Calculated properties

BaCO3 (P-6c2); r²SCAN, harmonic; lowest zone-center optical phonon frequency from r2SCAN (imaginary modes shown as negative): -35 cm-1; highest Γ-point phonon frequency without LO-TO splitting (r2SCAN): 1403 cm-1; lowest phonon frequency at cell-doubling wave vectors from r2SCAN (negative values denote imaginary modes): -41 cm-1; largest imaginary phonon frequency (r2SCAN, given as negative, 0 if none): -41 cm-1; ω_max (r2SCAN): 1525 cm-1; vs experiment: BaCO3 (Pnma): highest zone-centre phonon 1520 cm⁻¹ (unpolarised Raman)
ordered Sr2Hf0.5Ti0.5O4 (Cmmm); r²SCAN, harmonic; lowest zone-center optical phonon frequency from r2SCAN (imaginary modes shown as negative): -52 cm-1; highest Γ-point phonon frequency without LO-TO splitting (r2SCAN): 848 cm-1; lowest phonon frequency at cell-doubling wave vectors from r2SCAN (negative values denote imaginary modes): -53 cm-1; largest imaginary phonon frequency (r2SCAN, given as negative, 0 if none): -53 cm-1; ω_max (r2SCAN): 848 cm-1
C15 ScIr2 (Fd-3m); r²SCAN, harmonic; lowest zone-center optical phonon frequency from r2SCAN (imaginary modes shown as negative): -48 cm-1; highest Γ-point phonon frequency without LO-TO splitting (r2SCAN): 257 cm-1; lowest phonon frequency at cell-doubling wave vectors from r2SCAN (negative values denote imaginary modes): -35 cm-1; largest imaginary phonon frequency (r2SCAN, given as negative, 0 if none): -48 cm-1; ω_max (r2SCAN): 257 cm-1
cotunnite SrF2; r²SCAN, harmonic; lowest zone-center optical phonon frequency from r2SCAN (imaginary modes shown as negative): 60 cm-1; highest Γ-point phonon frequency without LO-TO splitting (r2SCAN): 375 cm-1; lowest phonon frequency at cell-doubling wave vectors from r2SCAN (negative values denote imaginary modes): 38 cm-1; largest imaginary phonon frequency (r2SCAN, given as negative, 0 if none): 0 cm-1; ω_max (r2SCAN): 427 cm-1; average phonon frequency ⟨ω⟩ calculated with r2SCAN: 213 cm-1; vs experiment: SrF2 (fluorite, Fm-3m): highest zone-centre phonon 383 cm⁻¹ (300 K)
Mn2HgCd (P4/mmm); r²SCAN, harmonic; lowest zone-center optical phonon frequency from r2SCAN (imaginary modes shown as negative): 83 cm-1; highest Γ-point phonon frequency without LO-TO splitting (r2SCAN): 166 cm-1; lowest phonon frequency at cell-doubling wave vectors from r2SCAN (negative values denote imaginary modes): 19 cm-1; largest imaginary phonon frequency (r2SCAN, given as negative, 0 if none): 0 cm-1; ω_max (r2SCAN): 192 cm-1; average phonon frequency ⟨ω⟩ calculated with r2SCAN: 116 cm-1
TaNb2C3 (P63/mmc); r²SCAN, harmonic; lowest zone-center optical phonon frequency from r2SCAN (imaginary modes shown as negative): 44 cm-1; highest Γ-point phonon frequency without LO-TO splitting (r2SCAN): 694 cm-1; lowest phonon frequency at cell-doubling wave vectors from r2SCAN (negative values denote imaginary modes): 25 cm-1; largest imaginary phonon frequency (r2SCAN, given as negative, 0 if none): 0 cm-1; ω_max (r2SCAN): 694 cm-1; average phonon frequency ⟨ω⟩ calculated with r2SCAN: 382 cm-1
VCo3Be2 (Cmcm); r²SCAN, harmonic; lowest zone-center optical phonon frequency from r2SCAN (imaginary modes shown as negative): 168 cm-1; highest Γ-point phonon frequency without LO-TO splitting (r2SCAN): 551 cm-1; lowest phonon frequency at cell-doubling wave vectors from r2SCAN (negative values denote imaginary modes): 103 cm-1; largest imaginary phonon frequency (r2SCAN, given as negative, 0 if none): 0 cm-1; ω_max (r2SCAN): 551 cm-1; average phonon frequency ⟨ω⟩ calculated with r2SCAN: 328 cm-1
P12O25 (P21/m); r²SCAN+rVV10, harmonic; lowest zone-center optical phonon frequency from r2SCAN (imaginary modes shown as negative): 29 cm-1; highest Γ-point phonon frequency without LO-TO splitting (r2SCAN): 1393 cm-1; lowest phonon frequency at cell-doubling wave vectors from r2SCAN (negative values denote imaginary modes): 13 cm-1; largest imaginary phonon frequency (r2SCAN, given as negative, 0 if none): 0 cm-1; ω_max (r2SCAN): 1394 cm-1; average phonon frequency ⟨ω⟩ calculated with r2SCAN: 538 cm-1
BiAlO3 (P212121); r²SCAN, harmonic; lowest zone-center optical phonon frequency from r2SCAN (imaginary modes shown as negative): 69 cm-1; highest Γ-point phonon frequency without LO-TO splitting (r2SCAN): 822 cm-1; lowest phonon frequency at cell-doubling wave vectors from r2SCAN (negative values denote imaginary modes): 33 cm-1; largest imaginary phonon frequency (r2SCAN, given as negative, 0 if none): 0 cm-1; ω_max (r2SCAN): 876 cm-1; average phonon frequency ⟨ω⟩ calculated with r2SCAN: 374 cm-1
AcAs (Fm-3m); r²SCAN+rVV10, harmonic; lowest zone-center optical phonon frequency from r2SCAN (imaginary modes shown as negative): 108 cm-1; highest Γ-point phonon frequency without LO-TO splitting (r2SCAN): 108 cm-1; lowest phonon frequency at cell-doubling wave vectors from r2SCAN (negative values denote imaginary modes): 63 cm-1; largest imaginary phonon frequency (r2SCAN, given as negative, 0 if none): 0 cm-1; ω_max (r2SCAN): 167 cm-1; average phonon frequency ⟨ω⟩ calculated with r2SCAN: 107 cm-1
Ag2BiIO6 (R-3); r²SCAN+rVV10, harmonic; lowest zone-center optical phonon frequency from r2SCAN (imaginary modes shown as negative): 61 cm-1; highest Γ-point phonon frequency without LO-TO splitting (r2SCAN): 677 cm-1; lowest phonon frequency at cell-doubling wave vectors from r2SCAN (negative values denote imaginary modes): -26 cm-1; largest imaginary phonon frequency (r2SCAN, given as negative, 0 if none): -26 cm-1; ω_max (r2SCAN): 686 cm-1
MgCN2 (R-3m); r²SCAN, harmonic; lowest zone-center optical phonon frequency from r2SCAN (imaginary modes shown as negative): 260 cm-1; highest Γ-point phonon frequency without LO-TO splitting (r2SCAN): 2140 cm-1; lowest phonon frequency at cell-doubling wave vectors from r2SCAN (negative values denote imaginary modes): 38 cm-1; largest imaginary phonon frequency (r2SCAN, given as negative, 0 if none): 0 cm-1; ω_max (r2SCAN): 2286 cm-1; average phonon frequency ⟨ω⟩ calculated with r2SCAN: 598 cm-1
Lu3MgZrN5 (Cm), element: Mg; r²SCAN, harmonic; lowest zone-center optical phonon frequency from r2SCAN (imaginary modes shown as negative): 122 cm-1; highest Γ-point phonon frequency without LO-TO splitting (r2SCAN): 579 cm-1; lowest phonon frequency at cell-doubling wave vectors from r2SCAN (negative values denote imaginary modes): 79 cm-1; largest imaginary phonon frequency (r2SCAN, given as negative, 0 if none): 0 cm-1; ω_max (r2SCAN): 638 cm-1; average phonon frequency ⟨ω⟩ calculated with r2SCAN: 318 cm-1
Nb4P3N (P63/mmc); r²SCAN+rVV10, harmonic; lowest zone-center optical phonon frequency from r2SCAN (imaginary modes shown as negative): 67 cm-1; highest Γ-point phonon frequency without LO-TO splitting (r2SCAN): 532 cm-1; lowest phonon frequency at cell-doubling wave vectors from r2SCAN (negative values denote imaginary modes): 35 cm-1; largest imaginary phonon frequency (r2SCAN, given as negative, 0 if none): 0 cm-1; ω_max (r2SCAN): 543 cm-1; average phonon frequency ⟨ω⟩ calculated with r2SCAN: 284 cm-1
sinoite (Si2ON2); r²SCAN, harmonic; lowest zone-center optical phonon frequency from r2SCAN (imaginary modes shown as negative): 185 cm-1; highest Γ-point phonon frequency without LO-TO splitting (r2SCAN): 1081 cm-1; lowest phonon frequency at cell-doubling wave vectors from r2SCAN (negative values denote imaginary modes): 87 cm-1; largest imaginary phonon frequency (r2SCAN, given as negative, 0 if none): 0 cm-1; ω_max (r2SCAN): 1228 cm-1; average phonon frequency ⟨ω⟩ calculated with r2SCAN: 609 cm-1
Sc2Zr2Ta7C9 (R-3m); r²SCAN, harmonic; lowest zone-center optical phonon frequency from r2SCAN (imaginary modes shown as negative): 40 cm-1; highest Γ-point phonon frequency without LO-TO splitting (r2SCAN): 713 cm-1; lowest phonon frequency at cell-doubling wave vectors from r2SCAN (negative values denote imaginary modes): 23 cm-1; largest imaginary phonon frequency (r2SCAN, given as negative, 0 if none): 0 cm-1; ω_max (r2SCAN): 713 cm-1; average phonon frequency ⟨ω⟩ calculated with r2SCAN: 370 cm-1
CaCO3 (C2/c); r²SCAN, harmonic; lowest zone-center optical phonon frequency from r2SCAN (imaginary modes shown as negative): 141 cm-1; highest Γ-point phonon frequency without LO-TO splitting (r2SCAN): 1395 cm-1; lowest phonon frequency at cell-doubling wave vectors from r2SCAN (negative values denote imaginary modes): 87 cm-1; largest imaginary phonon frequency (r2SCAN, given as negative, 0 if none): 0 cm-1; ω_max (r2SCAN): 1395 cm-1; average phonon frequency ⟨ω⟩ calculated with r2SCAN: 524 cm-1; vs experiment: CaCO3 (Pnma): highest zone-centre phonon 1575 cm⁻¹ (298 K, Raman spectroscopy)
Pd2SnS12 (P1); r²SCAN+rVV10, harmonic; lowest zone-center optical phonon frequency from r2SCAN (imaginary modes shown as negative): 27 cm-1; highest Γ-point phonon frequency without LO-TO splitting (r2SCAN): 479 cm-1; lowest phonon frequency at cell-doubling wave vectors from r2SCAN (negative values denote imaginary modes): 11 cm-1; largest imaginary phonon frequency (r2SCAN, given as negative, 0 if none): 0 cm-1; ω_max (r2SCAN): 484 cm-1; average phonon frequency ⟨ω⟩ calculated with r2SCAN: 237 cm-1
CdTh5Se4 (I4/m); r²SCAN+rVV10, harmonic; lowest zone-center optical phonon frequency from r2SCAN (imaginary modes shown as negative): 35 cm-1; highest Γ-point phonon frequency without LO-TO splitting (r2SCAN): 182 cm-1; lowest phonon frequency at cell-doubling wave vectors from r2SCAN (negative values denote imaginary modes): 19 cm-1; largest imaginary phonon frequency (r2SCAN, given as negative, 0 if none): 0 cm-1; ω_max (r2SCAN): 182 cm-1; average phonon frequency ⟨ω⟩ calculated with r2SCAN: 117 cm-1